Computed values

ordered Cd₀.₅Zn₀.₅ (Fd-3m) was studied in r2SCAN meta-GGA, where its density of states within about 0.2 eV of the Fermi level equals 0.335 states/eV per atom and its mean Fermi velocity equals 16.07 10⁵ m/s.

TiSiC₂ (P3m1) (+2% uniaxial strain along [1-100], other dimensions held) was studied in DFT-LDA (remark: doubtful: the k-points may have missed a band edge, or a crossing of bands), where its calculated smallest direct gap equals 1.050 eV.

Within PBE+SOC, AuCu3-type YIn3 (Pm-3m) (+1% biaxial strain in the (001) plane, other dimensions held) is found to have a density of states within about 0.2 eV of the Fermi level of 0.451 states/eV per atom and a mean Fermi velocity of 7.034 10⁵ m/s.

Within r2SCAN meta-GGA, NbTa₂CN₂ (P-6m2) (remark: without LO-TO splitting) is found to have a highest zone-center phonon of 674 cm-1.

Within r2SCAN meta-GGA, Hf2ZrC2N (P-3m1) is found to have a bulk modulus of 249 GPa.

Within DFT (PBEsol), antifluorite Rb₂Se (Fm-3m) (-1.2% biaxial strain in the (001) plane) (remark: doubtful) is found to have a hole mass (harmonic mean over directions) of 2.247 m_e.

YMg (R-3m) was studied in DFT (PBEsol), where its density of states within about 0.4 eV of the Fermi level equals 1.054 states/eV per atom, its shear modulus (Hill average) equals 21.49 GPa, its Young's modulus (Hill average) equals 55.31 GPa, its elastic constant C11 equals 87.21 GPa, its elastic constant C12 equals 26.61 GPa and its elastic constant C13 equals 16.21 GPa. As measured, YMg (Pm-3m) has a shear modulus of 26.8 GPa (Voigt average from measured stiffnesses).

tetragonal TaNi₃ was studied in PET-OMat-S (machine-learned potential), where its bulk modulus equals 225 GPa.

PbFCl-type SrFI was studied in DFT-LDA (remark: doubtful), where its hole mass (harmonic mean over directions) equals 0.790 m_e.

Within DFT (PBEsol), Sr₄S₃O (Pm-3m) (remark: doubtful: the cell and its end members may not have kept one structure) is found to have an energy of mixing from SrO and SrS in the Fm-3m structure of 153.7 meV/atom.

Within DFT (PBEsol), Cu2ZnGeTe4 (I-42m) is found to have a volume of 26.6 Å³/atom.

Within DFT (PBEsol), CaCu₂Si₂ (I4/mmm) is found to have a bulk modulus of 102 GPa. As measured, CaCu2Si2 (I4/mmm) has a bulk modulus of 93 GPa.

Within r2SCAN+rVV10, ZrTi₂C₃ (P-3m1) is found to have a density of states within about 0.2 eV of the Fermi level of 0.133 states/eV per atom.

Within DFT (PBEsol), A15 Nb3Pb (Pm-3n) is found to have a volume of 18.6 Å³/atom. When it is measured, the volume is 18.30 Å³/atom (diffraction).

GaAs (-1.2% uniaxial strain along [110]) was studied in HSE06@PBE, where its calculated band gap equals 1.10 eV. As measured, unstrained GaAs (zincblende, F-43m) has a band gap of 1.42 eV (300 K, spectroscopic ellipsometry).

In (I4/mmm) (-2.4% uniaxial strain along [100]) was studied in PBE+D3, where its calculated band gap equals 0.00 eV. When unstrained In (I4/mmm) is measured, the band gap is 0 eV (a metal, no gap).

AlPSe4 (I-4) was studied in DFT (PBEsol) (remark: without LO-TO splitting), where its highest zone-center phonon equals 423 cm-1.

ordered Ta₀.₅Nb₀.₅C (P4/mmm) was studied in DFT (PBEsol), where its lowest optical phonon at the zone centre (negative if imaginary) equals 183.7 cm⁻¹.

Within r2SCAN meta-GGA, B2 TiRu (Pm-3m) (remark: without LO-TO splitting) is found to have a highest zone-center phonon of 228 cm-1.

Within DFT-LDA, InI (Cmcm) (at 1 GPa) is found to have a volume of 31.7 Å³/atom. Experimentally, InI (Cmcm) at ambient pressure has a volume of 37.35 Å³/atom (diffraction).

Within GW (G₀W₀@PBE), rock-salt SrSe (Fm-3m) (at 4 GPa) is found to have a calculated smallest direct gap of 3.872 eV. Measurements on SrSe (NaCl structure, Fm-3m) at ambient pressure find a smallest direct gap of 4.47 eV (2 K, at X).

Within DFT (PBEsol), ordered Sc₀.₅In₀.₅N (P3m1) (remark: without LO-TO splitting) is found to have a highest zone-center phonon of 560 cm-1.

Ti₂PtAl (I4/mmm) was studied in PET-OMat-S (machine-learned potential), where its volume equals 15.7 Å³/atom.

B2AsSb (P-4m2) (-1.5% biaxial strain in the (001) plane) was studied in DFT (PBEsol), where its lattice constant a equals 3.482 Å, its lattice constant c equals 5.065 Å, its density equals 5.903 g/cm³, its mean distance to the nearest neighbour equals 2.124 Å, its shortest distance from Sb to its first shell of neighbours equals 2.216 Å and its longest distance from Sb to its first shell of neighbours equals 2.216 Å.

chalcopyrite GaP₀.₅As₀.₅ was studied in DFT (PBEsol), where its shear modulus (Hill average) equals 48.15 GPa, its Young's modulus (Hill average) equals 119.6 GPa, its elastic constant C11 equals 122.3 GPa, its elastic constant C12 equals 54.93 GPa and its elastic constant C13 equals 54.94 GPa.

CdZnSe2 (P3m1) was studied in DFT (PBEsol) (remark: without LO-TO splitting), where its highest zone-center phonon equals 209 cm-1.

Within HSE06 hybrid DFT, LiCdN (F-43m) (on the lattice of LiZnN) is found to have a calculated band gap of 0.91 eV.

TiRuCN (P3m1) was studied in WC, where its formation energy equals -0.43 eV/atom.

NaCl-type LaS was studied in MACE-MPA-0 (machine-learned potential), where its longitudinal speed of sound in a polycrystal equals 4.890 km/s, its transverse speed of sound in a polycrystal equals 2.652 km/s and its elastic Debye temperature equals 299.8 K. In experiments on it, the Debye temperature is 276 K (NaCl type, calorimetric, from specific heat at helium temperatures).

Ca₂Si (Fm-3m) was studied in PET-MAD-S 1.6 (machine-learned potential), where its volume equals 30.5 Å³/atom.

Ta2ZrC3 (I4/mmm) (on the lattice of Hf2ZrC3) was studied in optB88-vdW, where its density of states within about 0.2 eV of the Fermi level equals 0.337 states/eV per atom.

Within DFT (PBEsol), HgF₂ (Fm-3m) is found to have a hole mass (harmonic mean over directions) of 2.461 m_e.